At the r²SCAN level, a (102)-oriented Zn3BeO4 surface (I-42m) shows a valence band maximum below the vacuum level of 6.35 eV. At the rev-vdW-DF2 level, Sr2IrZn (R3m) shows a volume per atom of 31.8 Å³/atom. According to B3LYP, Y4In3(BAs2O8)(AsO4)6 (I-42m) has a total magnetic moment per atom of 0.00 μB/atom. At the r²SCAN level, a Be interstitial (Be_i) in Zr5Al3N (P6_3/mcm) (remark: in a cell of 18 atoms) shows an E_bind (single Be interstitial) of -1.28 eV and a volume occupied by a single inserted Be atom of 8.8 Å^3. At the r²SCAN level, a single copper impurity atom in Ti6CN2 (P4_2/mnm) shows an enthalpy of solution of Cu of 2.51 eV, an enthalpy of dissolution per Cu atom at saturation of 2.86 eV, a Cu-induced volume change per dopant atom of 12.4 Å^3 and a heat of solution at saturation minus that from the element of 0.35 eV. At the HSEsol level, BaZn2O3 (Immm) shows a ΔHf of -1.97 eV atom⁻¹. At the r²SCAN level, ordered GdMg1.5Cd0.5 (P6_3/mmc) (remark: the magnetic order is undecided) shows a total magnetic moment per atom of 2.82 μB/atom. At the r²SCAN level, interstitial H in AlB2 (P6/mmm) shows an E_bind (single H interstitial) of -1.95 eV, a volume occupied by a single inserted H atom of 4.5 Å^3 and a change in the cell's net magnetic moment due to a single hydrogen interstitial of 0.00 Bohr magnetons. At the r²SCAN+rVV10 level, Zr3Cd4 (I4/mmm) shows a volume per atom of 21.2 Å³/atom. At the HSE level, B20 RuGe (P2_13) shows a calculated energy gap of 0.61 eV. As measured, it has a band gap of 0.15 eV (B20 cubic, ceramic, electrical resistivity). At the r²SCAN level, LaCo2GeC (Cmcm) shows a G of 74 GPa and an E-modulus of 186 GPa. According to r²SCAN, a (010)-oriented ordered Ca5Ge2.25Si0.75O11 surface (P1) has an E_surf of 0.86 J m-2. At the r²SCAN+rVV10 level, InSb3Te6 (R3m) shows a ΔHf of -0.20 eV atom⁻¹. According to HSE06 with spin-orbit coupling where it matters, at 300 K, Ag2BeSnTe4 (I-42m) has a density of states effective mass of holes calculated with the HSE06 hybrid functional of 0.15 m₀. At the r²SCAN+rVV10 level, BeP2 (C2/c) shows a G of 78 GPa and an E-modulus of 184 GPa. According to r²SCAN, Co2P (P-6) has a volume per atom of 10.6 Å³/atom. Experiment gives Co2P (Pnma) a volume of 10.92 Å³/atom (diffraction). According to r²SCAN, LiTmSiO4 (Pnma) has a crystal density of 5.48 g/cm3 and a decomposition energy (negative if stable) of 9 meV/atom. At the r²SCAN+rVV10 level, a (110)-oriented BaTeS3 surface (Pnma) shows an E_surf of 0.41 J m-2. According to r²SCAN+rVV10, BaSn2Bi (Cm) has a bulk modulus of 34 GPa. At the HSE level, Ca2IrO5 (Pnma) shows a calculated smallest valence-to-conduction band separation at the same k-point of 1.93 eV. According to r²SCAN+rVV10, a (010)-oriented Y6GaTe3Se2 surface (C2/m) has a WF of 2.81 eV. According to r²SCAN, Ca15Ti16O48 (Pm) (spin-restricted) has a volume per atom of 11.3 Å³/atom. According to HSE, LaYTe3 (Pnma) has a calculated smallest valence-to-conduction band separation at the same k-point of 0.65 eV, a crystal density of 6.32 g/cm3 and a decomposition energy (negative if stable) of 6 meV/atom. At the GGA-PBEsol level, LaNi2In2 (C2/m) shows a bulk modulus of 87 GPa.